First-principles data

HSEsol predicts that a neutral phosphorus interstitial in In4Al2NP5 in Pm (24-atom simulation cell) has a theoretical largest gap near EF of 0.592 eV, a theoretical occupied-unoccupied gap of 0.592 eV, a total spin magnetic moment of the cell of 1 μ_B and a max. atomic spin moment ms of 0.153 μ_B.
hybrid DFT (HSE06) predicts that substitutional antimony on the sulfur site in AlPSSe3 in P1 (1/8 substitution) has a theoretical largest gap near EF of 1.414 eV, a theoretical occupied-unoccupied gap of 1.414 eV, a total spin magnetic moment of the cell of 1 μ_B and a max. atomic spin moment ms of 0.319 μ_B.
HISS gives CsScCdCl6 in P312 a theoretical largest gap near EF of 5.932 eV and a theoretical occupied-unoccupied gap of 5.932 eV.
r2SCAN0 predicts that substitutional iridium on the aluminum site (next to 1 N) in Al6C3N2 in R-3m (1/24 substitution) (remark: doubtful: the moment doesn't fit the electron count, so bands are partly filled on this k-mesh) has a theoretical largest gap near EF of 1.981 eV, a theoretical occupied-unoccupied gap of 0.000 eV, a total spin magnetic moment of the cell of 1 μ_B and a max. atomic spin moment ms of 0.331 μ_B.
DD-r2SCANH predicts that a neutral sulfur interstitial in Ba3OS2 in P-3m1 (24-atom simulation cell) has a theoretical largest gap near EF of 3.668 eV and a theoretical occupied-unoccupied gap of 3.668 eV.
OFR2 predicts that Ge8SSe3Te4 in Pm has a theoretical largest gap near EF of 0.593 eV and a theoretical occupied-unoccupied gap of 0.593 eV.
Experiment gives undoped GeS2 (amorphous) an optical gap of 3.15 eV. PBEsol+SOC predicts that substitutional tin on the sulfur site in GeS2 in P42/nmc (1/16 substitution) has a theoretical largest gap near EF of 0.406 eV and a theoretical occupied-unoccupied gap of 0.406 eV.
DFT-PBEsol gives the neutral hydrogen interstitial in Fr2ZnTe2 in C2/c (30-atom simulation cell) (remark: doubtful) a theoretical largest gap near EF of 1.147 eV.
WC gives InGaAl4Sb6 in Pm a theoretical largest gap near EF of 0.589 eV and a theoretical occupied-unoccupied gap of 0.589 eV.
hybrid DFT (HSE06) gives a neutral scandium vacancy in Mg2ScTaO6 in R3 (40-atom simulation cell) a theoretical largest gap near EF of 3.146 eV, a theoretical occupied-unoccupied gap of 2.412 eV, a total spin magnetic moment of the cell of 3 μ_B and a max. atomic spin moment ms of 0.768 μ_B.
DFT (r2SCAN) gives a neutral sulfur interstitial in Pb6S2Se3Te in P-3m1 (36-atom simulation cell) a theoretical largest gap near EF of 0.524 eV and a theoretical occupied-unoccupied gap of 0.524 eV.
When undoped CdTe (sphalerite, F-43m) is measured, the band gap is 1.5 eV (at Γ). DFT-PBEsol predicts that substitutional rhenium on the cadmium site in cubic CdTe in F-43m (1/16 substitution) (remark: doubtful) has a theoretical largest gap near EF of 0.646 eV.
hybrid DFT (HSE06) predicts that Pb3SnSSe3 in P1 has a theoretical largest gap near EF of 0.603 eV and a theoretical occupied-unoccupied gap of 0.603 eV.
DD-RSH-CAM predicts that PbC2N2S2 in C2/c has a theoretical largest gap near EF of 4.132 eV and a theoretical occupied-unoccupied gap of 4.132 eV.
hybrid DFT (HSE06) gives substitutional bromine on the oxygen site (4-fold site) in BaSiP2O8 in C2/m (1/24 substitution) a theoretical largest gap near EF of 2.313 eV, a theoretical occupied-unoccupied gap of 2.313 eV, a total spin magnetic moment of the cell of 1 μ_B and a max. atomic spin moment ms of 0.195 μ_B.
hybrid DFT (HSE06) gives KAlS2 in C2 a theoretical largest gap near EF of 4.332 eV and a theoretical occupied-unoccupied gap of 4.332 eV.
DFT (r2SCAN) predicts that substitutional yttrium on the scandium site in ScInTe3 in Cc (1/6 substitution) has a theoretical largest gap near EF of 0.786 eV and a theoretical occupied-unoccupied gap of 0.786 eV.
revTPSS predicts that substitutional cadmium on the indium site in a sheet of In2Si2P3Br3 (25% Cd doping) has a theoretical largest gap near EF of 1.548 eV and a theoretical occupied-unoccupied gap of 0.000 eV.
DFT (r2SCAN) gives Pb4SeTe3 in Pm a theoretical largest gap near EF of 0.511 eV and a theoretical occupied-unoccupied gap of 0.511 eV.
Experimentally, undoped PbHfO3 (perovskite, Pbam) has a band gap of 3.4 eV (optical measurement). DFT (r2SCAN) gives substitutional silver on the lead site in PbHfO3 in R3c (1/6 substitution) a theoretical largest gap near EF of 3.108 eV and a theoretical occupied-unoccupied gap of 0.283 eV.
DFT (LDA) gives a neutral copper vacancy in Ca3Mg2Cu2P4 in P-3m1 (33-atom simulation cell) a theoretical largest gap near EF of 0.350 eV and a theoretical occupied-unoccupied gap of 0.000 eV.
RS-DDH gives substitutional niobium on the silicon site in tetragonal SiS2 (1/8 substitution) a theoretical largest gap near EF of 2.223 eV, a theoretical occupied-unoccupied gap of 2.223 eV, a total spin magnetic moment of the cell of 1 μ_B and a max. atomic spin moment ms of 0.620 μ_B.
HSE03 predicts that a neutral tin antisite on the titanium site in Ba2SnTiO6 in Fm-3m (40-atom simulation cell) has a theoretical largest gap near EF of 3.784 eV and a theoretical occupied-unoccupied gap of 3.784 eV.
In the lab, undoped ScCuO2 (3-layer polytype, R-3m) shows an optical gap of 3.88 eV (powder, UV-vis absorption spectra). DFT (r2SCAN) gives substitutional germanium on the oxygen site in delafossite ScCuO2 in R-3m (1/14 substitution) a theoretical largest gap near EF of 1.199 eV and a theoretical occupied-unoccupied gap of 0.000 eV.
hybrid DFT (HSE06) gives a neutral cadmium antisite on the zinc site (next to 3 S and 1 Se) in Cd3Zn3S2Se4 in P3m1 (48-atom simulation cell) a theoretical largest gap near EF of 1.799 eV and a theoretical occupied-unoccupied gap of 1.799 eV.
hybrid DFT (HSE06) gives substitutional oxygen on the fluorine site (site 1 of 3) in ZnVF5 in C2/c (10% O doping) a theoretical largest gap near EF of 3.193 eV, a theoretical occupied-unoccupied gap of 3.193 eV, a total spin magnetic moment of the cell of 3 μ_B and a max. atomic spin moment ms of 1.611 μ_B.
When undoped CaMoO4 (tetragonal scheelite, I41/a) is measured, the band gap is 3.79 eV (powder, UV-vis diffuse reflectance). hybrid DFT (HSE06) predicts that Lu substituting for Ca in scheelite-type CaMoO4 in I41/a (1 in 8) (remark: doubtful: the run may have ended in a false, metastable or unconverged electronic or spin state) has a theoretical largest gap near EF of 4.081 eV, a theoretical occupied-unoccupied gap of 0.000 eV and a max. atomic spin moment ms of 0.250 μ_B.
In experiments on undoped Te (P3121), the band gap is 0.33 eV. hybrid DFT (HSE06) gives substitutional copper in Te in P3121 (1/27 substitution) a theoretical largest gap near EF of 0.303 eV and a theoretical occupied-unoccupied gap of 0.000 eV.
DFT-PBEsol predicts that substitutional chlorine on the oxygen site (site 3 of 4) in Mg3Zn4O7 in C2 (1/14 substitution) has a theoretical largest gap near EF of 1.630 eV and a theoretical occupied-unoccupied gap of 0.000 eV.
When undoped GeS (Pnma) is measured, the band gap is 1.6 eV. optPBE-vdW predicts that substitutional vanadium on the germanium site in orthorhombic GeS in Pnma (1/16 substitution) has a theoretical largest gap near EF of 0.528 eV and a theoretical occupied-unoccupied gap of 0.500 eV.
hybrid DFT (HSE06) gives a neutral oxygen vacancy (site 1 of 6) in HfTi2O6 in P1 (36-atom simulation cell) a theoretical largest gap near EF of 2.695 eV and a max. atomic spin moment ms of 0.684 μ_B.
vdW-DF2 gives ZnTiN2 in I-42d a theoretical largest gap near EF of 1.777 eV and a theoretical occupied-unoccupied gap of 1.777 eV.